Computed values

With r²SCAN+rVV10, we obtain for YC3N5 (P21/c) a volume of 9.8 Å³ per atom.

With DFT (r2SCAN), we obtain for AlB3Fe10 (No. 225) a largest atomic moment of 2.58 μB, a magnetisation of 1.81 T, a size of the spin polarisation at Fermi level of 30 % and a lead of parallel spins over the best other order of 181 meV per magnetic atom.

With DFT (r2SCAN), we obtain for the (011) Ga2Sb2TeZn surface (No. 44) a surface energy of 0.61 J/m².

With DFT (r2SCAN), we obtain for BiOF (I-4) a volume of 19.0 Å³ per atom. Experiment gives BiOF (P4/nmm) a volume of 14.57 Å³/atom (diffraction).

With DFT (r2SCAN), we obtain for Al2O5Si (No. 55) a computed band gap of 5.41 eV. When Al2O5Si (Pnma) is measured, the band gap is 9.1 eV (single crystal, XPS valence edge plus core-level electron energy loss onset).

Calculations on GeHf2Ni2Te5 (No. 166) with r²SCAN+rVV10 yield a computed band gap of 0.00 eV.

With DFT (r2SCAN), we obtain for the (001) Co3Ga surface (No. 123) a surface energy of 2.08 J/m².

With r²SCAN+rVV10, we obtain for CoHf2Se6 (No. 12) a formation energy of -0.96 eV per atom.

Calculations on antifluorite dicopper telluride with r²SCAN+rVV10 yield a density of 7.51 g/cm³ and a cohesive energy of 3.48 eV/atom. Experiment gives Cu2Te (phase not stated) a density of 7.27 g/cm³ and a cohesive energy of 3.18 eV per atom (heats of formation).

With DFT (r2SCAN), we obtain for Ba2IrMgO6 (No. 186) (remark: the magnetic order is undecided) a largest atomic moment of 1.12 μB and a magnetisation of 0.00 T.

With r²SCAN+rVV10, we obtain for BiInSe5W (No. 14) a formation energy of -0.54 eV per atom.

Calculations on Ga4O8Pd (No. 12) with DFT (r2SCAN) yield a density of 5.87 g/cm³ and a cohesive energy of 4.64 eV/atom.

Calculations on CaCo3Cu5 (P3m1) with DFT (r2SCAN) yield a density of 7.41 g/cm³, an energy above competing phases of 40 meV/atom, a cohesive energy of 4.01 eV/atom and a states at Fermi level of 0.49 per eV per atom.

Calculations on Hf2N4Si (No. 51) with DFT (r2SCAN) yield a volume of 11.6 Å³ per atom.

Calculations on CsPt2Ge2 (Fmmm) with DFT (r2SCAN) yield a magnetic moment of 0.00 μB per atom.

Calculations on Ag4HfTiO6 (P1) (no spin) with DFT (r2SCAN) yield a density of 7.45 g/cm³ and a cohesive energy of 5.08 eV/atom.